Crystal, Symmetry, System, measured, Method, Result
AlB5N4P2, Cm, under an applied pressure of 2 GPa, -, rev-vdW-DF2, unit cell dimension a 14.46 angstrom; b-axis lattice constant 2.800 angstrom; unit cell dimension c 8.868 angstrom; density 2.344 g/cm^3; mean nearest-neighbor separation 1.570 angstrom; minimum first-shell distance around P 1.773 angstrom
Sn2Pb3Si3, Pm, -1.6% (001) biaxial strain, -, GGA-PBE, unit cell dimension a 7.508 angstrom; b-axis lattice constant 3.912 angstrom; unit cell dimension c 8.530 angstrom; density 6.252 g/cm^3; mean nearest-neighbor separation 2.587 angstrom; minimum first-shell distance around Si 2.349 angstrom
W2MoSi6, C222, +3% strain applied along the [100] axis, -, GGA-PBEsol, unit cell dimension a 4.713 angstrom; b-axis lattice constant 7.917 angstrom; unit cell dimension c 6.536 angstrom; density 8.608 g/cm^3; mean nearest-neighbor separation 2.549 angstrom; minimum first-shell distance around Mo 2.564 angstrom
Rb4FeSbCl12, P4/mmm, -, -, GGA-PBE, unit cell dimension a 7.262 angstrom; unit cell dimension c 10.62 angstrom; density 2.803 g/cm^3; mean nearest-neighbor separation 2.635 angstrom; minimum first-shell distance around Cl 2.411 angstrom; longest Cl–neighbour distance in the first coordination sphere 2.429 angstrom
full-Heusler FeCo2Ge, -, -, a = 5.743 Å (powder X-ray diffraction), GGA-PBE, unit cell dimension a 5.735 angstrom; density 8.674 g/cm^3; mean nearest-neighbor separation 2.483 angstrom; minimum first-shell distance around Ge 2.483 angstrom; longest Ge–neighbour distance in the first coordination sphere 2.483 angstrom
Co3Au3Sn2, R-3m, -, -, r²SCAN, unit cell dimension a 4.209 angstrom; unit cell dimension c 26.40 angstrom; density 12.36 g/cm^3; mean nearest-neighbor separation 2.623 angstrom
Mg2Cd2ZnHgTe6, C2, +0.5% (100) biaxial strain, -, r²SCAN, unit cell dimension a 6.416 angstrom; b-axis lattice constant 19.42 angstrom; unit cell dimension c 6.493 angstrom; density 5.357 g/cm^3; mean nearest-neighbor separation 2.754 angstrom; minimum first-shell distance around Cd 2.829 angstrom
Mg2ZrO4, Imma, +2% strain applied along the [010] axis, -, GGA-PBEsol, unit cell dimension a 6.041 angstrom; b-axis lattice constant 6.433 angstrom; unit cell dimension c 8.555 angstrom; density 4.072 g/cm^3; mean nearest-neighbor separation 2.042 angstrom; minimum first-shell distance around O 2.015 angstrom
CaAl2Ge2, P-3m1, -, "a = 4.175, c = 7.173 Å (powder, X-ray diffraction)", GGA-PBEsol, unit cell dimension a 4.176 angstrom; unit cell dimension c 7.050 angstrom; density 3.732 g/cm^3; mean nearest-neighbor separation 2.636 angstrom
SnGe4STe4, R3m, -, -, rev-vdW-DF2, unit cell dimension a 4.192 angstrom; unit cell dimension c 53.38 angstrom; density 5.837 g/cm^3; mean nearest-neighbor separation 2.830 angstrom; minimum first-shell distance around Te 2.846 angstrom; longest Te–neighbour distance in the first coordination sphere 3.207 angstrom
BaSrRu2O6, Amm2, +2.4% strain applied along the [100] axis, -, GGA-PBEsol, unit cell dimension a 7.640 angstrom; b-axis lattice constant 3.240 angstrom; unit cell dimension c 10.19 angstrom; density 6.890 g/cm^3; mean nearest-neighbor separation 2.120 angstrom; minimum first-shell distance around Sr 2.537 angstrom
VS2, -, sheet, -, GGA-PBEsol, unit cell dimension a 3.127 angstrom; mean nearest-neighbor separation 2.331 angstrom; vertical distance between the top and bottom atoms 2.949 angstrom